Simulation summary

## Sr2PdS3 (Immm)
DFT (r2SCAN) results
volumetric mass density: 4.350 g/cc
mean NN distance: 2.573 Å
cell parameter a: 4.067 Å
b: 4.667 Å
unit-cell parameter c: 15.20 Å
average distance from the S site to its first coordination shell: 2.366 Å

## InAl2PAs2 (I-4m2)
DFT-PBEsol results
volumetric mass density: 4.093 g/cc
mean NN distance: 2.457 Å
cell parameter a: 4.061 Å
unit-cell parameter c: 17.20 Å
average distance from the P site to its 4 nearest neighbors: 2.411 Å

## Cd<sub>3</sub>S<sub>2</sub>Se (I-4m2)
DFT-PBEsol results
volumetric mass density: 5.130 g/cc
mean NN distance: 2.549 Å
cell parameter a: 4.187 Å
unit-cell parameter c: 17.73 Å
average distance from the Cd site to its 4 nearest neighbors: 2.563 Å

## MoP2 (P6/mmm)
DFT (r2SCAN) results
volumetric mass density: 6.315 g/cc
mean NN distance: 2.482 Å
cell parameter a: 4.059 Å
unit-cell parameter c: 2.910 Å
average distance from the P site to its 3 nearest neighbors: 2.343 Å

## SrSn2Sb2 (P-3m1)
DFT-PBEsol results
volumetric mass density: 5.825 g/cc
mean NN distance: 3.056 Å
cell parameter a: 5.318 Å
unit-cell parameter c: 6.617 Å
average distance from the Sn site to its 4 nearest neighbors: 3.058 Å

## Ga (Cmce), [100] axis strained uniaxially by -0.5%
DFT-PBEsol results
volumetric mass density: 6.075 g/cc
mean NN distance: 2.479 Å
shortest Ga nearest-neighbour distance: 2.479 Å
maximum first-shell bond length around gallium: 2.770 Å
average strain perpendicular to the loading direction: 0.169 %
experiment: unstrained Ga (face-centred orthorhombic, Cmce): density 5.91 g/cm³ (293 K)

## α-Sn, -1% biaxial strain parallel to (001)
DFT-PBEsol results
volumetric mass density: 5.718 g/cc
mean NN distance: 2.819 Å
shortest Sn nearest-neighbour distance: 2.819 Å
maximum first-shell bond length around tin: 2.819 Å
experiment: unstrained Sn (grey, diamond, Fd-3m): density 5.75 g/cm³ (298 K)

## N<sub>4</sub>NbTaZr<sub>2</sub> (P-6m2)
DFT-PBEsol results
volumetric mass density: 9.634 g/cc
mean NN distance: 2.212 Å
cell parameter a: 3.040 Å
unit-cell parameter c: 11.03 Å
average distance from the Ta site to its 6 nearest neighbors: 2.190 Å

## NbRh3 (Pm-3m)
DFT-PBEsol results
volumetric mass density: 11.74 g/cc
mean NN distance: 2.718 Å
cell parameter a: 3.844 Å
average distance from the Nb site to its 12 nearest neighbors: 2.718 Å
experiment: a = 3.865 Å (diffraction)

## SiSr (Cmcm)
DFT-PBEsol results
volumetric mass density: 3.585 g/cc
mean NN distance: 2.844 Å
cell parameter a: 4.746 Å
b: 11.28 Å
unit-cell parameter c: 4.005 Å
average distance from the Sr site to its 15 nearest neighbors: 3.615 Å
experiment: density 3.39 g/cm³ (CrB type (CaSi isotype), single crystal), a = 4.83, b = 11.33, c = 4.04 Å (diffraction, on the paper's own axes)

## CdO (Fm-3m)
DFT-PBEsol results
volumetric mass density: 8.178 g/cc
mean NN distance: 2.354 Å
cell parameter a: 4.707 Å
average distance from the Cd site to its 6 nearest neighbors: 2.354 Å
experiment: density 8.238 g/cm³ (cubic, 300 K, X-ray cell volume), a = 4.695 Å (298 K)

## C<sub>3</sub>NbTa<sub>2</sub> (P-3m1)
DFT-PBEsol results
volumetric mass density: 12.39 g/cc
mean NN distance: 2.215 Å
cell parameter a: 3.141 Å
unit-cell parameter c: 7.703 Å
average distance from the Nb site to its 6 nearest neighbors: 2.232 Å